Simulation summary

DFT-PBE run on Pt2GeSi (P21) finished: V/N = 16.9 Å³/atom
rev-vdW-DF2 run on ordered HfS0.75Se0.25Te (P3m1, no. 156) finished: V/N = 26.7 Å³/atom
rev-vdW-DF2 run on Ga2NP (P-6m2, no. 187) finished: V/N = 20.3 Å³/atom
DFT-PBEsol run on RbCaInP2 (P-4m2, no. 115), (001) plane strained biaxially by +1.2% finished: V/N = 33.8 Å³/atom
DFT-PBE run on ScCoNi2 (R-3m, no. 166) finished: V/N = 12.8 Å³/atom
PBE+D3(BJ) run on ordered MoS0.75Se0.5Te0.75 (Pm, no. 6) finished: V/N = 20.5 Å³/atom
SevenNet-0+D3(BJ) (machine-learned potential) run on CuAu-ordered Al0.5Ga0.5As (P-4m2, no. 115), (110) plane strained biaxially by -1.5% finished: V/N = 22.5 Å³/atom
PW91 run on Be5Sc (P6/mmm, no. 191) finished: V/N = 10.4 Å³/atom
DFT-PBEsol run on GeTi3O8 (R3m), +3.6% biaxial strain in the (0001) plane finished: V/N = 24.0 Å³/atom
DFT-PBEsol run on HfTaCSi (R3m, no. 160) finished: V/N = 14.4 Å³/atom
DFT-r2SCAN run on In6P3As2Sb (P1) finished: V/N = 28.1 Å³/atom
LAK run on face-centered cubic Hf finished: V/N = 23.6 Å³/atom [lab value: Hf (P63/mmc): volume 22.35 Å³/atom (diffraction)]
DFT-PBE run on ordered Ge0.5Si0.5O2 (Cmmm, no. 65) finished: V/N = 8.9 Å³/atom
rev-vdW-DF2 run on Ge2SbAsTe5 (P3m1) finished: V/N = 28.8 Å³/atom
CHGNet 0.3.0+D3(BJ) (machine-learned potential) run on ZrPtS2Se2 (C2/m, no. 12) finished: V/N = 20.4 Å³/atom
DFT-PBEsol run on In6P5As (Cm, no. 8), +1% axial strain in the [001] direction finished: V/N = 25.8 Å³/atom